Simulation summary

TASK run on barium aluminum tantalate (Fm-3m, No. 225) finished: theoretical minimum direct band gap = 4.696 eV
HSE06 run on Ca2GaSbO6 (C2/m) finished: theoretical minimum direct band gap = 4.200 eV
HSE06 run on strontium monoxide (P63/mmc, No. 194), on the lattice of BaO finished: theoretical minimum direct band gap = 3.408 eV [experiment: unstrained SrO (NaCl type, Fm-3m): smallest direct gap = 5.79 eV (single crystal, 2 K, direct gap at X point)]
HSE12s run on Cd2Pb2SSe2Te (Amm2, No. 38) finished: theoretical minimum direct band gap = 1.602 eV
HISS+SOC run on TiPtS2Se2 (C2/m, No. 12), on the lattice of SnPtS2Se2 finished: theoretical minimum direct band gap = 1.333 eV
HSE06 run on CdHgBe4S6 (P3m1) finished: theoretical minimum direct band gap = 1.512 eV
HSE06 run on Ge3Si (P-4m2, No. 115), at 8 GPa finished: theoretical minimum direct band gap = 1.146 eV
GW (G0W0@HSE06) run on BaAg2SnS4 (I222, No. 23), -1.2% uniaxial strain along [010] finished: theoretical minimum direct band gap = 2.502 eV
HSE06 run on zinc titanium nitride (I-42d, No. 122) finished: theoretical minimum direct band gap = 3.699 eV
HSE06 run on LiSnAs (P3m1, No. 156) finished: theoretical minimum direct band gap = 1.347 eV
DD-RSH-CAM run on MgZn3F8 (Immm, No. 71) finished: theoretical minimum direct band gap = 11.64 eV
TASK run on Al2PSb (I-42d, No. 122) finished: theoretical minimum direct band gap = 1.998 eV
LC-ωPBE run on LaIn4AgS8 (R3m) finished: theoretical minimum direct band gap = 5.956 eV
QSGW run on AlSiP (P3m1), -3% biaxial strain in the (0001) plane finished: theoretical minimum direct band gap = 3.028 eV
B1WC run on marcasite iron disulphide (Pnnm, No. 58), at 8 GPa finished: theoretical minimum direct band gap = 2.815 eV
HSE06 run on In5GaP5As (P3m1, No. 156) finished: theoretical minimum direct band gap = 0.929 eV
HSE06 run on Pb4P2IBr (P2/m, No. 10), on the lattice of Ba4P2IBr finished: theoretical minimum direct band gap = 0.335 eV
r2SCAN run on InHBr (C2/m) finished: theoretical minimum direct band gap = 2.649 eV
r²SCAN0 run on In5As2Sb3 (R3m), -0.75% biaxial strain in the (11-20) plane finished: theoretical minimum direct band gap = 0.626 eV [experiment: unstrained InAs0.4Sb0.6 (alloy, F-43m): optical gap = 0.1 eV (298 K, approximate composition of gap minimum; may be raised by Moss-Burstein shift, optical absorption)]
PBEsol run on K2HgSe (Fm-3m, No. 225) finished: theoretical minimum direct band gap = 1.773 eV
DD-r²SCANH run on CuCNS (P63mc), +5.4% shear strain between [0001] and [1-100] finished: theoretical minimum direct band gap = 4.312 eV [experiment: CuCNS (rhombohedral beta-CuCNS, R3m): smallest direct gap = 3.84 eV (film, UV-vis absorption)]
HSE06 run on Ba2BiTaO6 (C2/m), +2% uniaxial strain along [001] finished: theoretical minimum direct band gap = 3.429 eV [experiment: Ba2BiTaO6 (R-3): band gap = 3.2 eV (film, 40 nm, optical absorption)]
HSE06 run on HfMoSe2Te2 (P-3m1), on the lattice of HfZrSe2Te2 (remark: doubtful: the gap is so narrow that the bands may be crossed or inverted) finished: theoretical minimum direct band gap = 0.555 eV
LDA run on silicon(IV) oxide (Cc, No. 9), +1.6% biaxial strain in the (010) plane finished: theoretical minimum direct band gap = 6.413 eV [experiment: unstrained SiO2 (P42/mnm): optical gap = 8.75 eV (single crystal, 290 K, optical absorption threshold)]
HSE06 run on copper antimony ditelluride (Pnma, No. 62) finished: theoretical minimum direct band gap = 1.023 eV, directionally averaged hole effective mass (harmonic mean) = 0.765 mₑ
LDA run on BaMg2N2 (P-3m1, No. 164) finished: theoretical minimum direct band gap = 1.245 eV
HSE06 run on Al7As2Sb5 (R3m, No. 160), -2% uniaxial strain along [11-20] finished: theoretical minimum direct band gap = 1.048 eV, E_strain = 3.291 meV/atom, stress along the uniaxial loading direction (positive for tension) = -1.934 GPa
DSH run on alpha-arsenic(III) selenide, -3% uniaxial strain along [001], other dimensions held finished: theoretical minimum direct band gap = 2.332 eV [experiment: unstrained As2Se3 (phase not stated): smallest direct gap = 2.0 eV (single crystal, 300 K, optical absorption)]
r2SCAN run on Sr2HfPtO6 (C2/m, No. 12), +3% biaxial strain in the (001) plane, other dimensions held finished: theoretical minimum direct band gap = 2.011 eV
HSEsol run on Cs4Na2PAs (P-6m2, No. 187) finished: theoretical minimum direct band gap = 0.897 eV
DD-RSH-CAM run on InGeS3 (P-31m, No. 162) finished: theoretical minimum direct band gap = 2.989 eV
HSE06 run on KAlS3 (Cmc21, No. 36) finished: theoretical minimum direct band gap = 1.130 eV